- alpha-SrCN2 in Pnma, No. 62: r²SCAN E_f -0.98 eV atom⁻¹ [expt.: SrCN2 (phase not stated): formation enthalpy -72.5 kcal/mol, or -0.786 eV/atom (298 K)]
- tetragonal LaIrSi3 in I4mm, No. 107: phonons alone in PBEsol, at 300 K electron MFP at room temperature 8.3 nm
- monoclinic BeSnF4 in C2/c, No. 15: r²SCAN+rVV10 quadrupolar splitting (QS) of tin-119 3.64 mm/s
- triclinic Sr2(TeO3)Br2 in P1, No. 1: DD-r²SCANH with spin-orbit coupling calculated energy gap 6.41 eV
- cubic Sr4Ga3Al3O12Te in P-43n, No. 218: r²SCAN ion-clamped dielectric constant 2.99, min. optical phonon freq. (Γ point) 32 cm⁻¹, frequency of the highest optical mode at the Γ point (LO–TO splitting included) 926 cm⁻¹, mean infrared-active phonon frequency 71 cm⁻¹
- tetragonal CeRhPN in P4/nmm, No. 129: r²SCAN magnetic moment 0.00 μB per atom
- Bi2OS2 in P4/nmm: r²SCAN+rVV10 min. optical phonon freq. (Γ point) 25 cm⁻¹, frequency of the highest optical mode at the Γ point (LO–TO splitting included) 513 cm⁻¹, mean infrared-active phonon frequency 56 cm⁻¹
- NaLaSe2 in R-3m: r²SCAN+rVV10 static relative permittivity 13.4
- tetragonal HfH2: r²SCAN E_f -0.55 eV atom⁻¹ [expt.: formation enthalpy -142 kJ/mol (H2 reaction calorimetry at 334 K)]
- tetragonal Sr2Hg in I4/mmm, No. 139: r²SCAN E_f -0.38 eV atom⁻¹
- tetragonal AuBS2 in P4_2/m, No. 84, temperature: 300: Boltzmann equation in PET-MAD, on a structure that the potential relaxed and DFT didn't coherence (tunnelling) conductivity normalised to total κL at room temperature (BTE, MLIP force constants) 1 %, Γ_4ph/Γ_total of heat-carrying modes (300 K, BTE, ML potential) 9 %, cutoff MFP giving half of the total lattice thermal conductivity at room temperature by the BTE with a machine-learned force field 45.2 nm
- CsYCdSe3 in Cmcm: r²SCAN with independent particles and HSE06's gap, at long wavelengths independent-particle birefringence Δn in the long-wavelength limit 0.126, long-wavelength refractive index (IPA) 2.28
- Rb3PdH5 in P4/mbm: HSE calculated smallest direct band-gap energy Eg,dir 3.81 eV
- monoclinic ordered GeTe0.5Se0.5 in Cm, No. 8: DD-RSH-CAM with spin-orbit coupling calculated energy gap 0.64 eV
- monoclinic Ga2TeSe2 in Cc, No. 9: r²SCAN+rVV10 with independent particles and r²SCAN+rVV10's gap, where absorption reaches 1 per μm absorption onset (α = 1 μm⁻¹) 1.18 eV
- MgAl2As2 in R-3m: HSE magnetic moment 0.00 μB per atom
- orthorhombic CsSbO(OH)4 in I222, No. 23: HSE E_f -1.30 eV atom⁻¹
- orthorhombic Al2O2Se in Cmc2_1, No. 36: r²SCAN+rVV10 V/N 15.3 Å^3/atom
- rhombohedral LiZn4N3 in R-3m, No. 166: r²SCAN theoretical density 5.33 g cm⁻³, cohesive energy 2.84 eV atom⁻¹, DOS at EF 0.005 per eV per atom
- cubic Cs3SbSe3 in P2_13, No. 198: GGA-PBEsol V/N 41.7 Å^3/atom [expt.: volume 42.44 Å³/atom (diffraction)]
- CuPO2F2 in Cmcm: an optimally tuned hybrid (PBE-based, with a spin-orbit correction) calculated band gap indirectness (E_dir − Eg) from the optimally tuned hybrid 0.12 eV
- tetragonal CsCd4As3 in P4/mmm, No. 123: r²SCAN V/N 28.2 Å^3/atom [expt.: volume 27.29 Å³/atom (200 K, diffraction)]
- cubic Rb2AgScCl6 in Fm-3m, No. 225: HSE calculated smallest direct band-gap energy Eg,dir 4.82 eV
- orthorhombic GaTeCl in Pnnm, No. 58: r²SCAN theoretical density 4.27 g cm⁻³, cohesive energy 3.00 eV atom⁻¹ [expt.: GaTeCl (phase not stated): density 4.17 g/cm³]
- rhombohedral CaAc3P2Te2 in R-3m, No. 166: linear response in PBEsol total EPC strength 0.14
- trigonal CaCd2Sb2 in P-3m1, No. 164: r²SCAN V/N 28.9 Å^3/atom [expt.: volume 28.44 Å³/atom (diffraction)]
- cubic Cs2TlBiCl6 in Fm-3m, No. 225: DD-RSH-CAM with spin-orbit coupling calculated energy gap 2.01 eV
- TiP-type ZrAs: r²SCAN V/N 20.5 Å^3/atom [expt.: volume 20.16 Å³/atom (diffraction)]
- orthorhombic Sr2Ni5Si3 in Ibam, No. 72: r²SCAN+rVV10 largest principal plasma frequency 3.88 eV, ħω_p,max − ħω_p,min 1.21 eV
- orthorhombic Mn3SeS2 in Imm2, No. 44: r²SCAN+rVV10 electron density-of-states effective mass 3.61 mₑ, smallest principal value of the conduction-band effective mass tensor 1.34 mₑ, heaviest principal electron mass 2.99 mₑ, energy separation to the next conduction band at the CBM 0.06 eV, m*_DOS,h 2.77 mₑ, effective hole mass mh* along the direction of smallest mass 0.61 mₑ
- tetragonal ordered Mg0.5Cd0.5 in P4/mmm, No. 123: r²SCAN V/N 21.0 Å^3/atom [expt.: Mg0.5Cd0.5 (Pmma): volume 21.31 Å³/atom (diffraction)]
- rhombohedral PdPtTe2 in R3m, No. 160: r²SCAN, from the Fermi surface average unscreened plasma frequency 6.32 eV